Calculated properties

Na5AuAs2 (P63/mmc) by HSE06 with spin-orbit coupling → inversion energy by HSE06 (negative if inverted) 0.99 eV, band gap by HSE06 with spin-orbit coupling 0.70 eV, topological band gap by HSE06 0.00 eV
niobium selenide Nb₃Se₂ (No. 139) by r2SCAN with the coupling to phonons → Sommerfeld coefficient γ in r2SCAN, with any correction for spin-orbit coupling 5.45 mJ/(mol K²)
Tb2MgTiO6 (P21/c) by r2SCANh → electronic permittivity 4.30, lowest optical vibration at Γ 86 cm⁻¹, highest vibration at Γ, with the longitudinal shift 718 cm⁻¹
wurtzite-stannite Cu₂MgSiS₄ by an optimally tuned hybrid (PBE-based) → tuned share of exact exchange at short range 25.6 %, spread of the Wannier function that it's tuned on 3.56 Å²
Sc₂Co₃Cu intermetallic (No. 166) by DFT-r2SCAN → density 6.51 g/cm³, energy above competing phases -5 meV/atom, cohesive energy 4.63 eV/atom, states at Fermi level 0.54 per eV per atom
CaNiIn₄ intermetallic (No. 63) by DFT-r2SCAN → resistivity at 300 K of a square wire 8 nm wide in r2SCAN, with any correction for spin-orbit coupling 23.3 μΩ cm, Drude lifetime of the electrons at 300 K in r2SCAN, with any correction for spin-orbit coupling 13.5 fs, phonon-limited resistivity at 77 K by Ziman's formula in r2SCAN, with any correction for spin-orbit coupling 2.79 μΩ cm, plasma energy in r2SCAN, with any correction for spin-orbit coupling 5.10 eV, rise of the phonon-limited resistivity with temperature at 300 K in r2SCAN, with any correction for spin-orbit coupling 0.347 % per K, ratio of the highest to the lowest resistivity by direction 2.21
InGaSe3 (P61) by r2SCANh → static permittivity 11.4
copper iron tin telluride Cu₂FeSnTe₄ (No. 121), temperature: 300 by Boltzmann equation in the hybrid HSE06 (remark: without scattering by spins) → mean lattice thermal conductivity at 300 K by the Boltzmann equation in HSE06 7.64 W/(m K), lattice thermal conductivity in its worst direction at 300 K by the Boltzmann equation in HSE06 7.15 W/(m K), ratio of the best direction's lattice thermal conductivity to the worst's at 300 K by the Boltzmann equation in HSE06 1.10
B1 YBi by the Boltzmann equation for a metal (on r2SCAN's electron-phonon coupling, with PBEsol's spin-orbit correction) → mean free path of electrons at 300 K in r2SCAN, with any correction for spin-orbit coupling 22.3 nm, phonon-limited resistivity at 300 K 32.90 μΩ cm, resistivity at 300 K of a square wire 8 nm wide in r2SCAN, with any correction for spin-orbit coupling 104.8 μΩ cm, Drude lifetime of the electrons at 300 K in r2SCAN, with any correction for spin-orbit coupling 33.5 fs, ratio of the highest to the lowest resistivity by direction in r2SCAN, with any correction for spin-orbit coupling 1.00, phonon-limited resistivity at 300 K along the best direction in r2SCAN, with any correction for spin-orbit coupling 32.90 μΩ cm; vs measured: resistivity 20 μΩ cm (single crystal, 300 K, four-probe)
Pd₂InAl intermetallic (No. 123) by DFT-r2SCAN → energy of formation -0.73 eV/atom
UIr3B2 (P6/mmm) by DFT (LDA) → reflectance at 58.4 nm by TDDFT 22.6 %, reflectance at 30.4 nm by TDDFT 2.6 %, depth of absorption at 58.4 nm by TDDFT 5.2 nm, depth of absorption at 30.4 nm by TDDFT 15.1 nm
Ba₂Au₃Zn intermetallic (No. 44), spin-orbit: if heavy by the Boltzmann equation for a metal (r2SCAN, scaled by Ziman's formula, with PBEsol's spin-orbit correction) → phonon-limited resistivity at 77 K by Ziman's formula in r2SCAN, with any correction for spin-orbit coupling 8.12 μΩ cm
lanthanum gallium nitride La₂GaN₃ (No. 15) by r2SCAN, without spin-orbit coupling, averaged at 300 K, over all directions → mean hole mass 1.16 mₑ
barium bismuth oxide Ba₂Bi₂O₅ (No. 14) by DFT-HSE06 → calculated least direct gap 3.10 eV, density 7.46 g/cm³, energy above competing phases 28 meV/atom
Ta₄CN (No. 12) by DFT-r2SCAN → spin polarisation of the current, negative for the minority spin 0.00 %, lowest plasma frequency of any direction 5.21 eV, highest plasma frequency of any direction 5.95 eV, resistivity times mean free path 11.4 10⁻¹⁶ Ω m², resistivity times mean free path, along the best axis 10.2 10⁻¹⁶ Ω m², resistivity times mean free path, along the worst axis 12.2 10⁻¹⁶ Ω m²
titanium silicide Ti₂Si₃ (No. 69) by DFT-r2SCAN → ratio of the second-greatest to the greatest of the three principal plasma energies 0.85, share of sunlight that a flat surface absorbs 46 %, transmittance of daylight through a film 10 nm thick 25 %, plasmonic quality −ε1/ε2 at 633 nm 0.00, reflectance at 633 nm 51 %, contrast of the reflectance between polarisations at 633 nm 15 points